| Crystal | Space group | System | Method | Remark | E$_{form}$ [eV per atom] | experiment |
|---|---|---|---|---|---|---|
| VTiTe$_{4}$ | P2/m, monoclinic | - | MACE-MPA-0 (machine-learned potential) | doubtful: it includes the strain energy of another functional's geometry | -0.53 | - |
| NbTe2 | - | sheet | PBEsol | - | -0.40 | - |
| TaNb2P3 | Cmmm | - | MACE-MPA-0 (machine-learned potential) | - | -0.65 | - |
| BaSnS$_{2}$ | P2$_{1}$/c, monoclinic | - | r2SCAN | - | -1.53 | - |
| Co$_{3}$Pd | C2/m, monoclinic | - | PBE | - | 0.07 | - |
| Ruddlesden–Popper Sr$_{3}$Co$_{2}$O$_{5}$Cl$_{2}$ | - | - | rev-vdW-DF2 | - | -2.20 | - |
| Ge$_{11}$Si$_{3}$ | Cm, monoclinic | - | r2SCAN | - | 0.01 | - |
| Ce$_{2}$BaSnO$_{6}$ | R3, rhombohedral | - | PBEsol | - | -2.80 | - |
| ordered Sc$_{0.625}$Al$_{0.375}$N | P3m1, trigonal | - | PBEsol | - | -1.63 | - |
| HfSn$_{3}$O$_{8}$ | Cm, monoclinic | - | r2SCAN | doubtful: it includes the strain energy of another functional's geometry | -2.30 | - |
| Ti$_{3}$W$_{3}$SiGe$_{2}$ | P$\bar{6}$2m, hexagonal | - | revPBE | - | -0.37 | - |
| BaTi$_{2}$Sb$_{2}$S | P4/mmm, tetragonal | - | PBEsol | - | -1.01 | - |
| Ta3VO10 | Pm | - | PBE | doubtful: it includes the strain energy of another functional's geometry | -2.68 | - |
| cubic ScLaO$_{3}$ | - | - | revPBE | - | -3.30 | - |
| wurtzite boron nitride | - | - | PBE | - | -1.45 | formation enthalpy -263.2 kJ/mol (powder, 298.15 K, fluorine bomb calorimetry) |
| AlNbC$_{2}$ | P3m1, trigonal | - | PET-OMat-S (machine-learned potential) | - | 0.12 | - |
| NbSiC$_{2}$ | Ima2, orthorhombic | - | PBEsol | doubtful: it includes the strain energy of another functional's geometry | 0.18 | - |
| CdS | R3m | - | revPBE+D3(BJ) | doubtful: it includes the strain energy of another functional's geometry | -0.68 | CdS (hexagonal, P63mc): formation enthalpy -0.839 eV/atom |
| ZrCd$_{3}$ | I4/mmm, tetragonal | - | PBE | doubtful: it includes the strain energy of another functional's geometry | -0.07 | - |
| PrNi$_{4}$Bi$_{12}$ | Im$\bar{3}$, cubic | - | PBE | - | -0.11 | - |
| Sc$_{2}$InGaO$_{6}$ | P$\bar{6}$m2, hexagonal | - | SevenNet-l3i5 (machine-learned potential) | - | -2.53 | - |
| CuNiSi$_{2}$O$_{6}$ | C2/c, monoclinic | - | PBE+U | - | -2.34 | - |
| YScInN$_{3}$ | Imm2, orthorhombic | - | PBEsol | - | -1.23 | - |
| HgHF | F$\bar{4}$3m, cubic | - | PET-MAD-S 1.6 (machine-learned potential) | - | -0.26 | - |